Computed values

| formula | space group | system | experiment | theory | remark | result |
|---|---|---|---|---|---|---|
| monoclinic LaSc3As4Se4 | #6 | - | - | M08-SO | - | computed minimum vertical band gap 2.910 eV |
| orthorhombic Ca3Cu2O5 | #71 | - | - | LDA | doubtful: it includes the strain energy of another functional's geometry | E_form -2.40 eV/atom |
| rhombohedral La3Au3Bi2AsH3 | #146 | - | - | PBEsol | - | volume 20.2 Å3/atom |
| monoclinic HfZrMo4O16 | #5 | +1% biaxial strain in the (001) plane, other dimensions held | - | vdW-DF2 | doubtful | harmonic average of the effective mass of holes over crystal directions 2.139 mₑ |
| wolframite-type indium tantalate | - | -0.5% biaxial strain in the (001) plane | - | PBEsol | - | CBM effective mass 1.03 mₑ |
| tetragonal TaCrIr6 | #123 | - | - | PBEsol | - | electronic DOS in a window of about ±0.2 eV centered on the Fermi energy 0.652 states/eV per atom; degree of spin polarisation around EF 39.73 %; largest local magnetic moment (spin contribution) 1.589 μB; E_MCA (positive: easy axis, negative: easy plane) -0.290 meV/atom; magnetocrystalline anisotropy energy density (positive for an easy axis) -3.296 MJ/m³; M_orb for the most magnetic atomic species 0.023 μB |
| Al6Pb5 | R-3c | - | - | r²SCAN | - | E_form 0.29 eV/atom |
| orthorhombic Y2Ir2Co | #71 | at 5 GPa | - | PBEsol | - | volume 18.1 Å3/atom |
| tetragonal carbon tetraiodide (CI4) | #121 | - | - | B3LYP | - | computed energy gap 2.39 eV |
| BaNbSb2O8 | P-3m1 | - | - | MACE-MPA-0 (machine-learned potential) | - | C11 60.42 GPa; C12 51.51 GPa; C13 20.46 GPa; C33 68.22 GPa; C44 6.73 GPa |
| hexagonal VPt3 | #194 | - | VPt3 (Pm-3m): saturation moment per atom = 0.025 μB (4.2 K, high-field magnetization to 150 kOe) | r2SCAN+rVV10 | - | magnetic moment per atom 0.28 Bohr magnetons per atom |
| monoclinic C2N2O6S2 | #15 | at 6 GPa | - | TASK | - | CBM effective mass 3.22 mₑ |
| Pb4Sn3Te7 | R3m | -3.6% biaxial strain in the (0001) plane | - | r²SCAN | - | lattice constant a 4.402 Å; lattice parameter c 81.50 Å; volumetric mass density 7.571 g/cc; average nearest-neighbor distance 3.183 Å; minimum first-shell distance around Pb 3.219 Å; longest center-to-vertex distance in the Pb coordination polyhedron 3.240 Å |
| Hf2VSe4Te2 | Cm | - | - | r2SCAN+D3(BJ) | - | volumetric mass density 7.074 g/cc; average nearest-neighbor distance 2.638 Å; lattice constant a 19.29 Å; lattice constant b 3.692 Å; lattice parameter c 6.453 Å; lattice parameter β (conventional cell) 90.12 ° |
| WCl3 | Pm-3m | - | - | AM05+SOC | doubtful: a missing or small moment may come from starting with too little spin, or none | computed energy gap 0.00 eV |
| NaBaTiBiO6 | F-43m | - | - | PBEsol | - | CBM effective mass 0.36 mₑ |
| tetragonal LaYBiO2 | #123 | - | - | MACE-MPA-0 (machine-learned potential) | - | lowest optical phonon frequency at Γ (imaginary shown as negative) 26.15 cm⁻¹ |
| CsNiO2 | Cmcm | spins ferromagnetic | - | r²SCAN | - | lattice constant a 5.326 Å; lattice constant b 12.16 Å; lattice parameter c 5.390 Å; volumetric mass density 4.256 g/cc; average nearest-neighbor distance 2.102 Å |
| orthorhombic Co2PdSiO4 | #42 | - | - | PET-OMat-S (machine-learned potential) | - | volume 12.2 Å3/atom |
| orthorhombic MgCd3O4 | #47 | +1.5% biaxial strain in the (001) plane | - | HSE06 | - | computed minimum vertical band gap 1.307 eV; ΔE vs. the undeformed cell 3.820 meV/atom; mean biaxial stress (tension positive) 3.498 GPa |
| triclinic C16H11ClO | #1 | - | volume = 10.22 Å³/atom (100 K, diffraction) | rVV10 | - | volume 9.9 Å3/atom |
| AlB2-type manganese diboride | #191 | - | saturation moment per atom = 0.0833 μB (AlB2 type, bulk magnetic measurements) | HSE12s | not the ground state | magnetic moment per atom 1.29 Bohr magnetons per atom |
| tetragonal Zr5MnRh4 | #123 | - | - | PET-OMat-S (machine-learned potential) | - | Voigt–Reuss–Hill shear modulus 35.15 GPa; VRH Young's modulus 98.26 GPa; C11 191.1 GPa; C12 138.6 GPa; C13 143.2 GPa; C33 212.8 GPa |
| NaBa2O6At | Fm-3m | -3.6% uniaxial strain along [001], other dimensions held | - | HSE06 | - | computed minimum vertical band gap 2.988 eV; ΔE vs. the undeformed cell 10.98 meV/atom; σ_uniaxial (tensile > 0) -6.484 GPa |
| trigonal LaYCu2O4 | #164 | - | - | SevenNet-l3i5 (machine-learned potential) | without LO-TO splitting | highest optical phonon frequency at Γ 715 cm⁻¹ |
| Cd2SnSe3S | Cm | Cm order with 67% unlike pairs | - | HSE06 | - | volumetric mass density 4.912 g/cc; average nearest-neighbor distance 2.506 Å |
| hexagonal HCoOCl | #186 | spins parallel | - | AM05 | - | volume 12.4 Å3/atom |
| monoclinic NbIr | #10 | - | - | PBEsol | - | electronic DOS in a window of about ±0.2 eV centered on the Fermi energy 0.991 states/eV per atom |
| cubic Ba4Ni | #221 | - | - | r²SCAN | - | bulk modulus K 13 GPa |
| tetragonal CoNi12Ga3 | #123 | - | - | MACE-MPA-0 (machine-learned potential) | - | volume 11.3 Å3/atom |
| orthorhombic Lu2Pd5B4 | #69 | - | - | HSE06 | - | computed energy gap 0.00 eV |
| TaSi3C2Ge2 | P-4m2 | - | - | r²SCAN | doubtful | electronic DOS in a window of about ±0.2 eV centered on the Fermi energy 0.340 states/eV per atom |